First-principles data

Formula & Symmetry & Case & Functional & Remark & Result & experiment \\
\hline
Be3GaPBi2 & P-6m2 & - & PBEsol & - & DOS near E$_{F}$ (about ±0.2 eV) 0.262 states/eV per atom & - \\
RhCu3 & Cmmm & +1.5% biaxial strain in the (001) plane & r2SCAN & - & DOS near E$_{F}$ (about ±0.2 eV) 0.700 states/eV per atom; average band velocity magnitude at E$_{F}$ 3.996 10⁵ m/s & - \\
ordered Mg$_{0.5}$Zn$_{0.5}$Se$_{0.5}$Te$_{0.5}$ & R3m & - & LDA (VWN) & - & DOS near E$_{F}$ (about ±0.2 eV) 0.192 states/eV per atom; average band velocity magnitude at E$_{F}$ 4.576 10⁵ m/s & - \\
rutile IrO$_{2}$ & - & +2% strain along [001], no Poisson relaxation & WC & - & DOS near E$_{F}$ (about ±0.2 eV) 0.492 states/eV per atom & - \\
rock-salt LaSb & Fm$\bar{3}$m & (001) plane strained biaxially by +1% & r2SCAN & doubtful & DOS near E$_{F}$ (about ±0.2 eV) 0.065 states/eV per atom & - \\
MgCu2-type ScAl$_{2}$ & - & (001)-plane biaxial strain: +4.5%, cell clamped out of plane & r2SCAN & - & DOS near E$_{F}$ (about ±0.2 eV) 0.587 states/eV per atom; E(ε) − E(0) 49.78 meV atom⁻¹; average of the two in-plane principal stresses (tension taken as positive) 8.815 GPa & - \\
Fe3N & P6322 & -1% biaxial strain in the (11-20) plane & PBEsol & - & DOS near E$_{F}$ (about ±0.2 eV) 0.871 states/eV per atom; spin polarization around the Fermi energy -33.82 %; largest local magnetic moment (spin contribution) 1.953 Bohr magnetons; average of the two in-plane principal stresses (tension taken as positive) -3.832 GPa & unstrained Fe3N (P6322): ordered moment 2 μB (powder, for Fe, SQUID magnetometry) \\
In$_{2}$NP & R3m & - & optB88-vdW & - & DOS near E$_{F}$ (about ±0.2 eV) 0.134 states/eV per atom & - \\
ordered Hf$_{0.5}$Zr$_{0.5}$Ge & P4/mmm & - & PBE & - & DOS near E$_{F}$ (about ±0.2 eV) 0.246 states/eV per atom; average band velocity magnitude at E$_{F}$ 4.059 10⁵ m/s; modulus of rigidity (Hill average) 48.13 GPa; VRH Young's modulus 126.5 GPa; elastic stiffness constant C$_{11}$ 176.4 GPa; elastic stiffness constant C$_{12}$ 127.2 GPa & - \\
MnP-type NiSi & - & (010) plane strained biaxially by -1% & PBEsol & doubtful: the k-mesh, or the interpolation on it, may be too coarse & DOS near E$_{F}$ (about ±0.2 eV) 0.246 states/eV per atom & - \\
TiVCN & R3m & - & PW91 & - & DOS near E$_{F}$ (about ±0.2 eV) 0.433 states/eV per atom; average band velocity magnitude at E$_{F}$ 4.190 10⁵ m/s & - \\
δ-WC & - & (0001) plane strained biaxially by -1% & PBEsol+SOC & - & DOS near E$_{F}$ (about ±0.2 eV) 0.147 states/eV per atom & - \\
rock-salt GaAs & - & - & PBE & - & DOS near E$_{F}$ (about ±0.2 eV) 0.546 states/eV per atom; average band velocity magnitude at E$_{F}$ 9.380 10⁵ m/s & - \\
full-Heusler MnCo$_{2}$Ge & - & - & PBEsol & - & DOS near E$_{F}$ (about ±0.2 eV) 0.321 states/eV per atom; average band velocity magnitude at E$_{F}$ 5.012 10⁵ m/s; spin polarization around the Fermi energy 97.55 %; largest local magnetic moment (spin contribution) 2.902 Bohr magnetons & ordered moment 3.25 μB (for Mn, XMCD) \\
MoSnS$_{4}$ & - & 2D form & LDA & - & DOS near E$_{F}$ (about ±0.2 eV) 0.404 states/eV per atom & - \\
W$_{3}$GeSi$_{5}$ & Cm & uniaxially strained by -1.5% along [010] & PBE & doubtful & DOS near E$_{F}$ (about ±0.2 eV) 0.103 states/eV per atom & - \\